{"formula": "α-PbF2", "sg": "Pnma", "experimental value": "PbF2 (CaF2 type, Fm-3m): band gap = 5.0 eV (approximate)", "xc": "r2SCAN+rVV10", "calculated smallest direct gap [eV]": 4.954}
{"formula": "MgCdZnO3", "sg": "Imm2", "case": "(100) surface, 10.0 Å film", "xc": "PBEsol", "calculated smallest direct gap [eV]": 0.937}
{"formula": "AlGaMgO4", "sg": "R3m", "case": "(11-20) surface, 6.3 Å film", "xc": "MS2", "calculated smallest direct gap [eV]": 2.875}
{"formula": "ordered GeS0.5Se0.5", "sg": "P2_1/m, No. 11", "case": "ultrathin sheet, layer count 1", "experimental value": "bulk GeS0.5Se0.5 (alloy, Pnma): smallest direct gap = 1.38 eV (polarised absorption and photoreflectance)", "xc": "HSE06@PBE", "calculated smallest direct gap [eV]": 1.948}
{"formula": "Al5GaN6", "sg": "P31m", "case": "(10-10) surface, 4.7 Å film", "xc": "PBEsol", "calculated smallest direct gap [eV]": 1.957}
{"formula": "diamond cubic Si", "sg": "Fd-3m", "experimental value": "smallest direct gap = 3.5 eV (approximate value)", "xc": "SCAN", "calculated smallest direct gap [eV]": 2.848}
{"formula": "zinc-blende AlAs", "sg": "F-43m", "case": "(110) surface, 8.1 Å film", "experimental value": "bulk AlAs (zincblende, F-43m): smallest direct gap = 2.95 eV (300 K)", "xc": "HSE06+D3(BJ)", "calculated smallest direct gap [eV]": 2.395}
{"formula": "PtSnS4", "sg": "P2/m, No. 10", "case": "ultrathin sheet, 3 layers thick", "xc": "HSE06@PBE", "calculated smallest direct gap [eV]": 2.109}